* rock-salt lead telluride in Fm-3m, uniaxial strain ∥ [001]: +2.4%, transverse dimensions constant: PBE0 calculated band gap 1.7 eV [measured: unstrained PbTe (Fm-3m): band gap 0.29 eV (powder, diffuse reflectance)]
* Li3Cu in Pm-3m: WC incompressibility 30 GPa
* Ag2TaNbO6 in R3, under biaxial strain of -1% in the (0001) plane: rev-vdW-DF2 calculated band gap 1.8 eV
* PdNi2 in Immm, magnetic ordering: ferromagnetic: PBE lattice parameter a 2.651 Å, cell length b 3.573 Å, cell parameter along the c axis 7.915 Å, crystallographic density Dx 9.914 g/cm3, average nearest-neighbor distance ⟨dNN⟩ 2.552 Å
* In2TlScCl6 in Fm-3m, external pressure of 8 GPa: SevenNet-0 (machine-learned potential) atomic volume 26 Å³ per atom
* ordered W0.5Mo0.5O3 in Pmn21, under biaxial strain of -1% in the (010) plane: r2SCAN+rVV10 lattice parameter a 3.683 Å, cell length b 13.95 Å, cell parameter along the c axis 3.794 Å, crystallographic density Dx 6.401 g/cm3, average nearest-neighbor distance ⟨dNN⟩ 1.775 Å, shortest O–X distance (X in the first shell) 1.673 Å
* rock-salt zinc sulfide: PBEsol G_VRH 50.13 GPa, Hill Young's modulus EH 128.7 GPa, c11 159.5 GPa, c12 69.14 GPa, c44 53.72 GPa, isotropic Poisson ratio (VRH) 0.284 [measured: ZnS (F-43m): Poisson's ratio 0.28 (multispectral grade); ZnS (phase not stated): Young's modulus 74 GPa (CVD); ZnS (sphalerite, F-43m): shear modulus 31.5 GPa (298 K)]
* Sm2Cr3Ge5 in C2/c: PBE formation energy -0.3 eV per atom
* InAlS3 in R3c, under biaxial strain of +1% in the (0001) plane: SevenNet-0 (machine-learned potential) strain-induced change in total energy 1.896 meV per atom, average of the two in-plane principal stresses (tension taken as positive) 1.528 GPa
* TiVSi4 in Amm2, +2.4% (010) biaxial strain, out-of-plane dimension fixed: PBEsol average nearest-neighbor distance ⟨dNN⟩ 2.501 Å, shortest Si–X distance (X in the first shell) 2.415 Å, first-shell Si bond distance (max.) 3.200 Å
* FeAl2B6 in R-3m: optB88-vdW magnetic moment 0.2 μ_B/atom
* BiSbTe3, two-dimensional structure: MACE-MPA-0+D3(BJ) (machine-learned potential) (remark: without LO-TO splitting) highest Γ-point phonon frequency 182 1/cm
* GeBi2Te4, two-dimensional structure, in-plane strain: +2%, biaxial: PBE (remark: doubtful) electron affinity χ 5.2 eV
* CdZnO2 in P-4m2: PBEsol atomic volume 14 Å³ per atom
* HfVTiO6 in P3m1: LDA magnetic moment 0.1 μ_B/atom
* tantalum pentoxide (Ta2O5) in Cmmm, [010], [100] shear strain component = +3%: PBE reciprocal of the direction-averaged inverse hole effective mass 1.956 mₑ
* ordered W0.25Mo0.75Se2 in Pmm2, uniaxial [100] strain of +2.25%: rev-vdW-DF2 atomic volume 21 Å³ per atom
* Li2AuSn in F-43m, at 6 GPa: PET-OMat-S (machine-learned potential) atomic volume 16 Å³ per atom [measured: Li2AuSn (F-43m) at ambient pressure: volume 16.68 Å³/atom (diffraction)]
* anatase-type SnO2 in I41/amd, -1% uniaxial strain along [110]: PBEsol static dielectric constant κ 10 [measured: unstrained SnO2 (P42/mnm): static permittivity 9 (ceramic)]
* FeVO4 in Cmmm: PBE (remark: not the ground state) crystallographic density Dx 4.694 g/cm3, average nearest-neighbor distance ⟨dNN⟩ 1.882 Å, lattice parameter a 6.405 Å, cell length b 6.756 Å, cell parameter along the c axis 2.792 Å, mean Fe-site bond distance (CN = 6) 1.966 Å [measured: FeVO4 (phase not stated): density 3.65 g/cm³ (crystalline phase)]
* ordered SnS1.75Se0.25 in P3m1, uniaxial strain ∥ [0001]: +4.5%, transverse dimensions constant: r2SCAN+D3(BJ) calculated band gap 0.8 eV
* ordered Sc0.8In0.2N in R-3m, uniaxial [11-20] strain of +0.5%: LDA (remark: doubtful) effective mass of electrons 0.35 mₑ
* KLaRu2S6 in P4/mmm: MACE-MPA-0 (machine-learned potential) c44 6.22 GPa
* LaAgTa2O7 in I-4m2, uniaxial [110] strain of -1%: optB88-vdW effective mass of electrons 0.51 mₑ